First-principles data

CuGaGeTe4 (I-4) / HSE06 hybrid DFT / volume per atom 29.7 Å3/atom
AlB2-type manganese diboride (P6/mmm) / r2SCAN meta-GGA / volume per atom 7.9 Å3/atom; vs measured: volume 7.93 Å³/atom (diffraction)
hexagonal Laves phase VBe2 / r2SCAN meta-GGA / volume per atom 9.7 Å3/atom
Sc2IrAl intermetallic (Fm-3m) / r2SCAN meta-GGA / volume per atom 17.7 Å3/atom